compound & space group & case & functional & remark & result & expt. \\
\hline
orthorhombic GeSi$_{11}$ & C222, No. 21 & - & r2SCAN & - & unit-cell edge length a 2.648 Å; b-axis length 6.826 Å; cell length c 20.56 Å; ρ 3.409 g cm⁻³; mean nearest-neighbour distance 2.495 Å & - \\
cubic Li$_{2}$PdIn & F$\bar{4}$3m, No. 216 & uniaxially strained by +2.25% along [111] & PBEsol & - & unit-cell edge length a 6.330 Å; ρ 6.161 g cm⁻³; mean nearest-neighbour distance 2.720 Å; shortest Pd nearest-neighbour distance 2.716 Å; longest Pd–neighbour distance in the first coordination sphere 2.813 Å; average transverse strain -0.549 % & - \\
trigonal Ga$_{2}$AlPAs$_{2}$ & P3m1, No. 156 & - & PBE & - & unit-cell edge length a 4.003 Å; cell length c 9.808 Å; ρ 4.237 g cm⁻³; mean nearest-neighbour distance 2.436 Å & - \\
BaPbTi2O6 & Pmm2 & - & PBE & - & unit-cell edge length a 3.897 Å; b-axis length 7.784 Å; cell length c 4.608 Å; ρ 6.370 g cm⁻³; mean nearest-neighbour distance 2.021 Å; shortest Ti nearest-neighbour distance 1.757 Å & - \\
monoclinic Sc$_{4}$N$_{3}$F$_{3}$ & C2, No. 5 & uniaxially strained by -1% along [100] & PBEsol & - & unit-cell edge length a 10.03 Å; b-axis length 5.149 Å; cell length c 5.665 Å; ρ 3.657 g cm⁻³; mean nearest-neighbour distance 2.061 Å; shortest N nearest-neighbour distance 2.014 Å & - \\
orthorhombic Ni$_{2}$GeSi & Pmc2$_{1}$, No. 26 & - & PBEsol & - & unit-cell edge length a 3.425 Å; b-axis length 5.626 Å; cell length c 5.178 Å; ρ 7.262 g cm⁻³; mean nearest-neighbour distance 2.292 Å; shortest Ge nearest-neighbour distance 2.316 Å & - \\
CoNi3Si8 & Pm-3m & -0.5% biaxial strain in the (111) plane & PBE & - & unit-cell edge length a 5.395 Å; ρ 4.862 g cm⁻³; mean nearest-neighbour distance 2.323 Å; shortest Ni nearest-neighbour distance 2.340 Å; longest Ni–neighbour distance in the first coordination sphere 2.349 Å; perpendicular strain ε$_{⊥}$ along the (111) normal 0.307 % & - \\
monoclinic Cs$_{2}$Ni$_{2}$Cl$_{3}$I$_{3}$ & Cm, No. 8 & - & PBE & - & unit-cell edge length a 13.66 Å; b-axis length 8.023 Å; cell length c 6.413 Å; ρ 4.126 g cm⁻³; mean nearest-neighbour distance 2.775 Å; interaxial angle β in the conventional cell 94.59 ° & - \\
orthorhombic CuInSnO$_{4}$ & Pmc2$_{1}$, No. 26 & under 2.5 GPa pressure & r2SCAN & - & unit-cell edge length a 3.177 Å; b-axis length 9.652 Å; cell length c 5.376 Å; ρ 7.274 g cm⁻³; mean nearest-neighbour distance 2.099 Å; shortest Cu nearest-neighbour distance 2.165 Å & - \\
SiO2 & I4/mmm & +1% biaxial strain in the (001) plane & r2SCAN & - & unit-cell edge length a 9.031 Å; cell length c 5.186 Å; ρ 1.887 g cm⁻³; mean nearest-neighbour distance 1.607 Å; shortest O nearest-neighbour distance 1.604 Å; longest O–neighbour distance in the first coordination sphere 1.614 Å & unstrained SiO2 (hexagonal quartz-like): density 2.65 g/cm³ \\
orthorhombic W$_{2}$MoSi$_{6}$ & C222, No. 21 & -3% (010) biaxial strain & PBEsol & - & unit-cell edge length a 4.438 Å; b-axis length 8.080 Å; cell length c 6.396 Å; ρ 9.153 g cm⁻³; mean nearest-neighbour distance 2.487 Å; shortest W nearest-neighbour distance 2.507 Å & - \\
Sn3SiGe2 & Imm2 & +2% biaxial strain in the (001) plane & PBEsol & - & unit-cell edge length a 4.352 Å; b-axis length 4.378 Å; cell length c 17.95 Å; ρ 5.142 g cm⁻³; mean nearest-neighbour distance 2.606 Å; shortest Si nearest-neighbour distance 2.517 Å & - \\
double perovskite Ba$_{2}$YNbO$_{6}$ & - & - & PBE & - & unit-cell edge length a 8.508 Å; ρ 5.959 g cm⁻³; mean nearest-neighbour distance 2.232 Å; shortest Nb nearest-neighbour distance 2.008 Å; longest Nb–neighbour distance in the first coordination sphere 2.008 Å & a = 8.434 Å (295 K, powder XRD), density 6.11 g/cm³ \\
orthorhombic Hf$_{2}$NiCu & Amm2, No. 38 & - & PBEsol & - & unit-cell edge length a 4.066 Å; b-axis length 3.225 Å; cell length c 9.814 Å; ρ 12.37 g cm⁻³; mean nearest-neighbour distance 2.612 Å; shortest Cu nearest-neighbour distance 2.551 Å & - \\
Fe2CoPt3Ni2 & Pmm2 & +1% biaxial strain in the (001) plane & PBEsol & - & unit-cell edge length a 3.744 Å; b-axis length 3.757 Å; cell length c 7.219 Å; ρ 14.28 g cm⁻³; mean nearest-neighbour distance 2.582 Å; shortest Pt nearest-neighbour distance 2.567 Å & - \\
K2ScBO4 & F-43m & - & r2SCAN & - & unit-cell edge length a 7.846 Å; ρ 2.722 g cm⁻³; mean nearest-neighbour distance 1.976 Å & - \\
Si3C2Ge & P3m1 & at 4 GPa & PBEsol & - & unit-cell edge length a 3.151 Å; cell length c 8.727 Å; ρ 4.003 g cm⁻³; mean nearest-neighbour distance 1.961 Å; shortest Ge nearest-neighbour distance 2.319 Å; longest Ge–neighbour distance in the first coordination sphere 2.385 Å & - \\
monoclinic Ga$_{4}$AlP$_{5}$ & Cm, No. 8 & - & PBE & - & unit-cell edge length a 12.91 Å; b-axis length 3.895 Å; cell length c 9.536 Å; ρ 3.666 g cm⁻³; mean nearest-neighbour distance 2.382 Å; interaxial angle β in the conventional cell 119.5 ° & - \\
Si8C7Ge & Pm & +1% biaxial strain in the (001) plane & PBE & - & unit-cell edge length a 5.630 Å; b-axis length 3.185 Å; cell length c 10.57 Å; ρ 3.343 g cm⁻³; mean nearest-neighbour distance 1.934 Å; shortest Ge nearest-neighbour distance 2.221 Å & - \\
Ruddlesden-Popper Sr$_{2}$MoO$_{4}$ & - & - & PBEsol & - & unit-cell edge length a 3.879 Å; cell length c 12.85 Å; ρ 5.759 g cm⁻³; mean nearest-neighbour distance 2.119 Å; shortest Mo nearest-neighbour distance 1.939 Å; longest Mo–neighbour distance in the first coordination sphere 2.100 Å & a = 3.917, c = 12.859 Å (K2NiF4 type, tetragonal, powder X-ray diffraction) \\
orthorhombic ZrTiSi$_{2}$ & Pmn2$_{1}$, No. 31 & -2.4% (001) biaxial strain & PBE & - & unit-cell edge length a 3.638 Å; b-axis length 6.609 Å; cell length c 5.250 Å; ρ 5.138 g cm⁻³; mean nearest-neighbour distance 2.509 Å; shortest Zr nearest-neighbour distance 2.683 Å & - \\
α-Bi$_{2}$SeO$_{5}$ & - & - & r2SCAN+D3(BJ) & - & unit-cell edge length a 11.33 Å; b-axis length 16.28 Å; cell length c 5.482 Å; ρ 7.579 g cm⁻³; mean nearest-neighbour distance 1.935 Å; shortest O nearest-neighbour distance 1.701 Å & a = 11.425, b = 16.244, c = 5.487 Å (293 K, diffraction, on the paper's own axes) \\
orthorhombic KMnInF$_{6}$ & Imma, No. 74 & - & PBE+U & - & unit-cell edge length a 7.621 Å; b-axis length 7.971 Å; cell length c 11.27 Å & - \\
tetragonal Pb$_{2}$ZrTiO$_{6}$ & P4mm, No. 99 & - & PBE & - & unit-cell edge length a 4.002 Å; cell length c 8.909 Å; ρ 7.558 g cm⁻³; mean nearest-neighbour distance 2.068 Å & - \\
rhombohedral Bi$_{2}$FeAlO$_{6}$ & R$\bar{3}$, No. 148 & +2% (0001) biaxial strain & PBE & - & unit-cell edge length a 5.692 Å; cell length c 13.20 Å; ρ 8.029 g cm⁻³; mean nearest-neighbour distance 2.060 Å; shortest O nearest-neighbour distance 1.953 Å; longest O–neighbour distance in the first coordination sphere 2.100 Å & - \\
rhombohedral Pb$_{2}$TeS & R$\bar{3}$m, No. 166 & - & PBE & - & unit-cell edge length a 4.438 Å; cell length c 21.76 Å; ρ 7.706 g cm⁻³; mean nearest-neighbour distance 3.089 Å; shortest S nearest-neighbour distance 3.036 Å; longest S–neighbour distance in the first coordination sphere 3.036 Å & - \\
monoclinic GeSi$_{4}$C$_{5}$ & Cm, No. 8 & under 4 GPa pressure & PBE & - & unit-cell edge length a 10.33 Å; b-axis length 3.115 Å; cell length c 7.629 Å; ρ 3.810 g cm⁻³; mean nearest-neighbour distance 1.892 Å; shortest Si nearest-neighbour distance 1.876 Å & - \\
Pb2ZrGeO6 & Amm2 & - & PBEsol & - & unit-cell edge length a 7.603 Å; b-axis length 5.859 Å; cell length c 6.053 Å; ρ 8.303 g cm⁻³; mean nearest-neighbour distance 1.986 Å & - \\
tetragonal Li$_{3}$SbO$_{4}$ & I4/mmm, No. 139 & +0.8% (001) biaxial strain & PBEsol & - & unit-cell edge length a 4.171 Å; cell length c 8.510 Å; ρ 4.635 g cm⁻³; mean nearest-neighbour distance 2.022 Å; shortest Sb nearest-neighbour distance 1.910 Å; longest Sb–neighbour distance in the first coordination sphere 2.085 Å & - \\
rhombohedral Sr$_{3}$CrNiO$_{6}$ & R$\bar{3}$c, No. 167 & - & PBE+U & - & unit-cell edge length a 9.703 Å; cell length c 10.90 Å & - \\
orthorhombic LaTaN$_{2}$O & Fmmm, No. 69 & uniaxially strained by -2% along [010] & r2SCAN & - & unit-cell edge length a 7.950 Å; b-axis length 7.871 Å; cell length c 8.316 Å; ρ 9.288 g cm⁻³; mean nearest-neighbour distance 2.142 Å; shortest Ta nearest-neighbour distance 2.034 Å & - \\
ClF3 & Cmc21 & - & rev-vdW-DF2 & doubtful & unit-cell edge length a 5.382 Å; b-axis length 7.304 Å & - \\